Simulation summary

Task: estimate the HSE06 result for NaSeTl in F-43m, No. 216.
Answer: calculated band gap 1.47 eV

Q: What does r2SCAN give for H2NaPS4 in P2_1, No. 4?
A: The atomic volume is 20.7 Å³/atom.

Task: estimate the r2SCAN result for Lu2Pd2Sn in P4/mbm, No. 127.
Answer: atomic volume 20.7 Å³/atom

Q: What does r²SCAN+rVV10 give for Al2CTe in I-42d, No. 122?
A: The net magnetization is 0.00 μB/atom.

Q: What does r²SCAN+rVV10, at 0 K, by one route give for Ge2P2Se6 in Pc, No. 7?
A: The spontaneous polarization is 41.6 μC/cm².

Task: estimate the r2SCAN result for Tl4Al3Ge3O12I in P-43n.
Answer: crystallographic density D_x 5.26 g/cc, decomposition energy ΔE_d (compound minus competing phases) 31 meV/atom and crystal binding energy relative to isolated atoms 4.88 eV atom⁻¹

Q: What does linear response in PBEsol give for ReO2I2 in I4/mmm?
A: The λ_ep is 0.82.

Q: What does optB86b-vdW give for SbAsTe3 in P3m1?
A: The formation energy per atom is -0.05 eV atom⁻¹.

Q: What does r²SCAN+rVV10 give for As2SrZn2 in P-3m1, No. 164?
A: The formation energy per atom is -0.81 eV atom⁻¹.

Q: What does r2SCAN give for vacancy-ordered double perovskite Br6Cs2Pd (gap: HSE06, wavelength: 589, thickness: 500)?
A: The calculated Kane energy at the minimum direct band gap is 0.00 eV.

Task: estimate the r²SCAN+rVV10 result for BiBrO2Ra in C2/m, No. 12.
Answer: crystallographic density D_x 7.56 g/cc, decomposition energy ΔE_d (compound minus competing phases) 38 meV/atom and crystal binding energy relative to isolated atoms 4.37 eV atom⁻¹

In experiments on LuO4Ta (phase not stated), the density is 9.75 g/cm³.
Task: estimate the r2SCAN result for M'-type LuO4Ta.
Answer: crystallographic density D_x 9.77 g/cc, decomposition energy ΔE_d (compound minus competing phases) -64 meV/atom and crystal binding energy relative to isolated atoms 7.47 eV atom⁻¹

Q: What does derived from perturbation theory for the dielectric response (r²SCAN) give for FSeY in Pmmn, No. 59?
A: The in-plane birefringence Δn is 0.270.

Task: estimate the r²SCAN+rVV10 result for Br2CY2 in P-3m1, No. 164.
Answer: average in-plane hole effective mass 1.42 mₑ

Task: estimate the r2SCAN result for Br2CsH in C2/m, No. 12.
Answer: pressure coefficient of the mean refractive index 81.85 10⁻³ per GPa, highest photoelastic stress coefficient 77.93 per TPa and highest AO figure of merit for longitudinal acoustic waves 143.6 10⁻¹⁵ s³/kg

In experiments on BP (F-43m), the density is 2.97 g/cm³ (sphalerite, theoretical (X-ray) density). In experiments on BP (F-43m), the smallest direct gap is 4.25 eV (film, photo- and electroreflectance).
Task: estimate the HSE06 result for zinc-blende BP in F-43m, No. 216.
Answer: calculated smallest direct band-gap energy E_g,dir 4.35 eV, crystallographic density D_x 3.00 g/cc and decomposition energy ΔE_d (compound minus competing phases) -303 meV/atom

Task: estimate the HSE06 result for CdCs2Te2 in Ibam, No. 72.
Answer: calculated smallest direct band-gap energy E_g,dir 2.87 eV

Task: estimate the HSE06 result for INaO3 in R3c, No. 161.
Answer: calculated smallest direct band-gap energy E_g,dir 3.96 eV

Q: What does r2SCAN give for Sc2TcCu in Fm-3m?
A: The bulk resistivity at room temperature is 11.4 μΩ-cm.

Task: estimate the r2SCAN result for Al2O6Te in P4_2/mnm, No. 136.
Answer: electronic dielectric permittivity ε_el (r2SCAN meta-GGA) 3.54

Q: What does r²SCAN+rVV10 give for ClHY in P4/nmm, No. 129 (remark: the magnetic order is undecided)?
A: The site magnetic moment (max.) is 0.19 μ_B, the saturation magnetization is 0.00 T, the magnitude of the spin polarisation P at the Fermi energy is 0.0 % and the lowest energy among non-FM spin configurations, referenced to FM is -2 meV per magnetic atom.

Q: What does r²SCAN+rVV10 give for LiScSe2 in P3m1, No. 156?
A: The crystallographic density D_x is 3.93 g/cc and the crystal binding energy relative to isolated atoms is 4.61 eV atom⁻¹.

Q: What does r²SCAN+rVV10 give for KMgSb in P4/nmm, No. 129?
A: The crystallographic density D_x is 3.27 g/cc and the crystal binding energy relative to isolated atoms is 2.59 eV atom⁻¹.

Task: estimate the r2SCAN result for CuN3Th2 in R-3m, No. 166.
Answer: net magnetization 0.00 μB/atom

Task: estimate the r²SCAN, for the best-conducting or the mean polarisation result for Li2In3 in I41/amd.
Answer: lowest plasmon energy ħω_p (highest-conductivity or averaged polarization) 1.61 eV

Task: estimate the r2SCAN result for CuIn3Ir2S8 in Imm2, No. 44.
Answer: static relative permittivity 15.6

In experiments on AsGe (C2/m), the density is 5.37 g/cm³ (SiAs type, directly measured density).
Q: What does optB86b-vdW give for monoclinic AsGe?
A: The crystallographic density D_x is 5.23 g/cc and the decomposition energy ΔE_d (compound minus competing phases) is -11 meV/atom.

Task: estimate the PBE result for AuK2 in Fd-3m, No. 227.
Answer: crystallographic density D_x 2.96 g/cc, decomposition energy ΔE_d (compound minus competing phases) 16 meV/atom, crystal binding energy relative to isolated atoms 1.79 eV atom⁻¹ and Fermi-level density of states 0.39 per eV per atom

Task: estimate the r2SCAN result for AsPa in Fm-3m, No. 225 (wavelength: 633, thickness: 10).
Answer: C* 17, solar absorptivity of a planar surface 53 %, luminous transmittance in daylight (10 nm film) 56 %, hyperbolic bandwidth 0.00 eV and difference in reflectivity between polarization directions at a wavelength of 633 nm 0 points

In experiments on InTe (tetragonal, I4/mcm), the electron mass is 0.09 m_e and the hole mass is 0.26 m_e.
Q: What does r2SCAN give for InTe in R3m, No. 160?
A: The electron effective mass in the lightest direction is 0.137 mₑ, the electron effective mass in the heaviest direction is 0.145 mₑ, the conduction-band density of states effective mass is 0.137 mₑ, the interband spacing to the next-higher band at the electron band edge is 1.18 eV, the m_h* along the lightest direction is 0.123 mₑ and the highest hole effective mass in any crystal direction is 1.178 mₑ.

Q: What does r²SCAN+rVV10 give for Br2Hg3In2Te5 in Amm2, No. 38?
A: The formation energy per atom is -0.41 eV atom⁻¹.

Task: estimate the r2SCAN result for BaSrSn6 in P-6m2.
Answer: hyperbolic bandwidth 0.25 eV, C* 2, L* 83, a* 2, yellowness (b*) -1 and plasma energy (minimum over polarisation directions) 2.85 eV